First-principles data

compound  symmetry  system  expt.  functional  remark  ΔEf [eV per atom]
BeCoNiGe  F-43m  -  -  PBEsol  -  -0.33
orthorhombic AlCu  Pmmn  -  AlCu (η2, C2/m): formation enthalpy -39.9 kJ/mol  r²SCAN  doubtful: it includes the strain energy of another functional's geometry  -0.15
monoclinic MgP4Si2Zn  P21  -  -  PBE  -  -0.38
orthorhombic NbW3  Cmmm  -  -  PBEsol  -  -0.05
tetragonal N5Nb4  I4/m  -  -  PET-OMat-S (machine-learned potential)  -  -1.00
monoclinic AlAs6Ga3In2  Cm  -  -  PET-MAD-S 1.6 (machine-learned potential)  -  -0.43
ScInSiGeO7  P1  -  -  WC  -  -2.49
1T-HfS2  P-3m1  sheet, 1 layer  -  r²SCAN+D3(BJ)  -  -1.82
orthorhombic MoTe4W  Pmn21  two-dimensional (2D) nanosheet, 1 layer thick  -  PET-MAD-S 1.6 (machine-learned potential)  doubtful: it includes the strain energy of another functional's geometry  -0.18
monoclinic GeO4Si  P21/c  -  -  PBE  -  -2.07
CdZnO2  P3m1  -  -  MACE-MPA-0+D3(BJ) (machine-learned potential)  -  -1.32
tetragonal Cl4La3LuO4  I4mm  -  -  SevenNet-l3i5 (machine-learned potential)  -  -3.15
Ag3Cl2F  I4/mmm  -  -  PBEsol  -  -0.57
trigonal GaInSb2  P3m1  -  -  PET-MAD-S 1.6 (machine-learned potential)  -  -0.20
ZrSn3Se8  -  sheet  -  r²SCAN  -  -0.66
triclinic BrCl5H4K2O2  P1  -  -  PBEsol  -  -1.09
tetragonal O4RuTi  P-421m  -  -  SCAN  doubtful: it includes the strain energy of another functional's geometry  -2.25
AlInGa4As6  Cm  -  -  SevenNet-0+D3(BJ) (machine-learned potential)  -  -0.31
monoclinic In2N5Sc3  C2/m  -  -  r²SCAN  -  -1.27
monoclinic AlGaS3  Cm  -  -  PET-MAD-S 1.6 (machine-learned potential)  -  -1.00
WAlN2  Cm  -  -  PBE  -  -0.47
cubic MnS4Zn3  Pm-3m  -  -  LDA  -  -0.57
corundum-type In2O3  R-3c  -  formation enthalpy -925.92 kJ/mol, or -1.9193 eV/atom (α, 298 K)  LDA  -  -1.91
monoclinic As4Ca4GaLi  Cm  -  -  PET-OMat-S (machine-learned potential)  -  -0.99
trigonal GaInPSb  P3m1  -  -  SevenNet-l3i5 (machine-learned potential)  -  -0.10
rhombohedral AlGaO3  R3m  -  -  PBE+D3  doubtful: it includes the strain energy of another functional's geometry  -2.33
AgBiS  Pnma  -  -  PBEsol  doubtful: it includes the strain energy of another functional's geometry  -0.02
NiAs-type PtSb  P63/mmc  -  formation enthalpy -105 kJ/mol (298.15 K, direct synthesis calorimetry)  vdW-DF-C09  doubtful: it includes the strain energy of another functional's geometry  -0.25
CdHgS2  R3m  -  -  PBE  doubtful  -0.42
orthorhombic GePbSe2  Pmc21  -  -  r²SCAN  doubtful: it includes the strain energy of another functional's geometry  -0.41
Al2O4Zn spinel  -  -  formation enthalpy -2067 kJ/mol (cubic)  PBE+D3  -  -2.74
monoclinic Br3ClIn4  Cm  -  -  r²SCAN  -  -0.88